Calculated properties

Crystal, Space group, Method, V/N [A^3/atom], experiment
CsF₄Mn, P4/mbm, r²SCAN+U, 16.5, CsF4Mn (P4/nmm): volume 16.66 Å³/atom (diffraction)
CoF₄Fe₂O₂, P2₁/c, r²SCAN+U, 11.2, -